Simulation summary

[DFT-PBEsol] rhombohedral ordered Zr₀.₅Ti₀.₅VN₂ (R3m): lattice constant a = 2.999 Å, lattice constant c = 58.33 Å
[DFT-r2SCAN] tetragonal rhodium silver selenide (Rh₂AgSe₄) (I4₁/amd), selenium-site chlorine (Cl_Se), 1 in 16: lattice constant a = 7.480 Å, lattice constant c = 10.60 Å, mean distance from the doped site to its 4 nearest neighbours = 2.581 Å, change in volume per atom = 0.151 %
[DFT-r2SCAN] trigonal Nb-W-Cr compound Nb₃WCr₈ (P3m1), niobium-site vanadium (next to 12 Cr, 3 Nb and 1 W), 1 in 9: lattice constant a = 4.842 Å, lattice constant c = 7.952 Å, mean distance from the doped site to its 16 nearest neighbours = 2.854 Å, change in volume per atom = -0.849 %
[DFT-r2SCAN] MgCd3Te4 (P-43m), Cu substituting for Cd, 1 in 12: lattice constant a = 6.489 Å, mean distance from the doped site to its 4 nearest neighbours = 2.603 Å, change in volume per atom = -2.049 %
[DFT-r2SCAN] monoclinic Sc-Fe-Ga compound ScFe₆Ga₆ (C2/m), gallium-site mercury (Hg_Ga) (site 2 of 3), 1 in 12: lattice constant a = 9.905 Å, lattice constant b = 8.591 Å, lattice constant c = 4.977 Å, mean distance from the doped site to its 14 nearest neighbours = 2.883 Å, change in volume per atom = 1.875 %
[DFT-PBEsol] hexagonal Ru-Co-Cu compound RuCo₅Cu₂ (P6̄m2), copper-site nickel (Ni_Cu), 12.5% Ni: lattice constant a = 2.507 Å, lattice constant c = 16.32 Å, mean distance from the doped site to its 12 nearest neighbours = 2.525 Å, change in volume per atom = -0.374 %
[r2SCAN+rVV10] orthorhombic ordered Mo₀.₂₅W₀.₇₅Te₂ (Imm2): lattice constant a = 3.546 Å, lattice constant b = 28.45 Å, lattice constant c = 6.142 Å
[DFT-r2SCAN] B2 PdAl (Pm3̄m), palladium-site silicon (Si_Pd), 1 in 16: lattice constant a = 3.054 Å, mean distance from the doped site to its 8 nearest neighbours = 2.694 Å, change in volume per atom = 0.250 %
[DFT-r2SCAN] tetragonal ordered PbS₀.₂Se₀.₈ (I4/m): lattice constant a = 9.707 Å, lattice constant c = 6.140 Å, density = 7.945 g/cm³, mean distance to the nearest neighbour = 3.035 Å, shortest distance between two atoms = 3.004 Å
[DFT-r2SCAN] TiTa5Nb2 (I4/mmm): lattice constant a = 6.591 Å, lattice constant c = 6.598 Å
[r2SCAN+D3(BJ)] Sn4PtS9Se (P3m1): lattice constant a = 3.650 Å, lattice constant c = 29.10 Å
[DFT-r2SCAN] rhombohedral CaAl₂B₂O₇ (R3̄c): lattice constant a = 4.829 Å, lattice constant c = 46.67 Å, density = 2.407 g/cm³, mean distance to the nearest neighbour = 1.535 Å, mean distance from Al to its 4 nearest neighbours = 1.753 Å [experiment: a = 4.81, c = 46.633 Å (single crystal, single-crystal X-ray diffraction)]